Simulation summary

r2SCAN+U+rVV10 run on SrPb3Mn4S4Br8 [Pm] finished: shear modulus = 20 GPa, Young's modulus = 52 GPa
r2SCAN+U run on Ba2CuTaO6 [Fm-3m] finished: net moment = 0.00 μB/atom
HSE06 run on monoclinic Zn₃CdSe₄ [C2, #5] finished: calculated band gap = 2.17 eV; vs lab value: Zn3CdSe4 (alloy, F-43m): band gap 2.46 eV (film, 15 K, photoluminescence)
r2SCAN run on monoclinic Be₄Ba₃Si₄B₄O₂₁ [P2₁, #4] finished: bulk modulus = 115 GPa